DFT results

orthorhombic IrSiTi (Pnma) by DFT (LDA) -> density of states within about 0.4 eV of the Fermi level 0.645 states/eV per atom
cubic MnZn (Pm-3m) by WC -> density of states within about 0.4 eV of the Fermi level 0.588 states/eV per atom, spin polarisation near the Fermi level -40.19 %, largest spin moment on one atom 2.804 μB [observed: Mn0.50Zn0.50 (alloy, β1, CsCl type, Pm-3m): ordered moment 3.4 μB (for Mn, canted, total Mn moment, neutron diffraction)]
cubic palladium (Pd) (Fm-3m) by rev-vdW-DF2 (remark: doubtful) -> density of states within about 0.4 eV of the Fermi level 1.642 states/eV per atom
hexagonal MoSe₄Zr (P-6m2) by DFT-PBE (remark: doubtful) -> density of states within about 0.4 eV of the Fermi level 0.247 states/eV per atom
RuSi2 (Fm-3m) by PBE+rVV10L -> density of states within about 0.4 eV of the Fermi level 0.636 states/eV per atom
Fe2PdNi (P4/mmm), Co substituting for Ni, 12.5% Co by DFT-PBEsol -> density of states within about 0.4 eV of the Fermi level 0.802 states/eV per atom, spin polarisation near the Fermi level -42.39 %, net spin moment of the cell 52.18 μB, largest spin moment on one atom 2.736 μB
B20 nickel monosilicide (P2₁3) by DFT-PBE -> density of states within about 0.4 eV of the Fermi level 0.354 states/eV per atom
tetragonal AsCuSiZr (P4/nmm), nickel atom occupying a silicon lattice site (Ni_{Si}), 25% Ni by DFT-PBEsol -> density of states within about 0.4 eV of the Fermi level 0.345 states/eV per atom
FeB-type titanium monosilicide, neutral vacant silicon site (Va_{Si}), 32-atom cell by DFT-r2SCAN -> density of states within about 0.4 eV of the Fermi level 0.524 states/eV per atom
trigonal C₅Mo₂NbW₂ (P3m1) by DFT-r2SCAN -> density of states within about 0.4 eV of the Fermi level 0.298 states/eV per atom
orthorhombic MoS₈Ta₂Ti (Pmm2), neutral molybdenum antisite on the tantalum site (Mo_{Ta}) (site 2 of 2), 24-atom cell by optB88-vdW -> density of states within about 0.4 eV of the Fermi level 0.591 states/eV per atom
tetragonal As₂CaCo₂ (I4/mmm) by RPBE -> density of states within about 0.4 eV of the Fermi level 0.626 states/eV per atom, spin polarisation near the Fermi level 6.76 %, largest spin moment on one atom 0.687 μB [observed: ordered moment 0.37 μB (for Co, 10 K, saturation magnetisation)]